compound  symmetry  case  functional  remark  result  experiment
t-Se  -  biaxial ε∥ = -0.8%, (0001) plane  r²SCAN+D3(BJ)  -  calculated direct gap Eg,dir 0.643 eV  unstrained Se (P3221): smallest direct gap = 1.95 eV (at an unstated temperature)
Sn₄S₅Se₃  P3m1, #156  in the unit cell of Mo₄S₅Se₃  PBE+D3(BJ)  -  mean nearest-neighbor separation 2.624 Å; average distance from the Sn site to its 6 nearest neighbors 2.639 Å  -
TlSbZr₂O₆  Amm2, #38  -  DFT-PBE  doubtful: it includes the strain energy of another functional's geometry  heat of formation -2.33 eV atom⁻¹  -
WVO₄  Pc, #7  -  WC  doubtful: it includes the strain energy of another functional's geometry  heat of formation -2.29 eV atom⁻¹  -
ZrTiO₄  Pc, #7  [001], [010] shear strain component = +3.6%  DFT-PBEsol  -  mean nearest-neighbor separation 1.910 Å; minimum first-shell distance around Ti 1.830 Å; d_max from Ti to its first coordination shell 2.106 Å  -
Rb₂InScF₆  Fm-3m, #225  -  DFT-PBEsol  -  calculated bandgap 3.63 eV  -
PtCoSi₄  P4/mmm, #123  -  DFT-PBE  -  mass per unit volume 7.012 g/cm³; mean nearest-neighbor separation 2.364 Å; a-axis length 3.850 Å; c-axis lattice parameter 5.855 Å; average distance from the Pt site to its 8 nearest neighbors 2.506 Å  -
α-KHF2  I4/mcm  -1.5% uniaxial strain along [100]  MACE-MPA-0 (machine-learned potential)  -  E_strained − E_unstrained 0.435 meV/atom; tension-positive uniaxial stress -0.643 GPa  -
Bi₄S₃Se₃  -  atomically thin sheet  DFT-HSE06  -  calculated direct gap Eg,dir 1.788 eV  -
W4S3Te5  Pm  -  PET-OMat-S (machine-learned potential)  doubtful: it includes the strain energy of another functional's geometry  heat of formation -0.26 eV atom⁻¹  -
Al₄Te₂SeS  P3m1, #156  -  HSE06@PBE  -  calculated direct gap Eg,dir 1.957 eV  -
Mn₂NiGaN  P4/mmm, #123  [001], [100] shear strain component = +3.6%  DFT (LDA)  -  net magnetization 0.58 μB/atom  -
YSi₂TaO₈  I-4m2, #119  -  DFT-PBEsol  -  calculated direct gap Eg,dir 3.658 eV  -
Li₂BiNbO₆  R-3, #148  -  vdW-DF  -  elastic stiffness c13 63.35 GPa; elastic stiffness c33 148.2 GPa; elastic stiffness c44 73.91 GPa; polycrystalline Poisson's ratio ν (Hill average) 0.228; polycrystalline P-wave velocity 5.754 km s⁻¹; transverse acoustic velocity vT in polycrystalline form 3.416 km s⁻¹  -
TaNbS₃Se  P3m1, #156  biaxial ε∥ = +1.6%, (0001) plane  optB88-vdW  -  mean density of states in a window of roughly ±0.2 eV centred on EF 0.876 states/eV per atom  -
GeBiSbTe₄  R3m, #160  +1.6% uniaxial deformation along [1-100], cell otherwise fixed  rev-vdW-DF2  doubtful  mean density of states in a window of roughly ±0.2 eV centred on EF 0.173 states/eV per atom  -
fcc Co  -  at 20 GPa  PET-OMat-S (machine-learned potential)  -  atomic volume 9.5 Å3/atom  Co (Fm-3m) at ambient pressure: volume = 11.13 Å³/atom (diffraction)
trigonal Mg₃As₂  -  -  DFT-PBEsol  -  hole eff. mass (directional harmonic avg.) 0.165 m0; isotropic shear modulus μ (Hill approximation) 25.90 GPa; VRH Young's modulus 67.46 GPa; elastic stiffness c11 101.8 GPa; elastic stiffness c12 48.55 GPa  -
9R-ZnS  -  -  Stillinger-Weber (force field)  -  isotropic shear modulus μ (Hill approximation) 22.30 GPa; VRH Young's modulus 61.21 GPa; elastic stiffness c11 111.5 GPa; elastic stiffness c12 65.27 GPa; elastic stiffness c13 63.49 GPa; elastic stiffness c33 111.8 GPa  ZnS (F-43m): Young's modulus = 74.5 GPa (Cleartran); ZnS (sphalerite, F-43m): shear modulus = 32.3 GPa (isotropic polycrystalline average)
LiBeAs  P4/nmm, #129  -  GLLB-SC  -  calculated bandgap 1.92 eV  -
cubic GeTe  Fm-3m, #225  -  DFT-PBEsol  -  calculated bandgap 0.19 eV  GeTe (amorphous): optical gap = 0.5 eV (300 K, photon energy where absorption coefficient is 100 cm-1, optical absorption)
Co4OF6  Ccce  -  PBE+U  -  a-axis length 9.872 Å; lattice parameter b 9.898 Å; c-axis lattice parameter 5.004 Å  -
ZrTiSi2  Pmm2  -  DFT (LDA)  -  transverse acoustic velocity vT in polycrystalline form 2.957 km s⁻¹; θD^el 396.9 K  -
NaYZr₂O₆  Amm2, #38  at 1.5 GPa  r²SCAN+D3(BJ)  -  effective mass of electrons 0.51 m0  -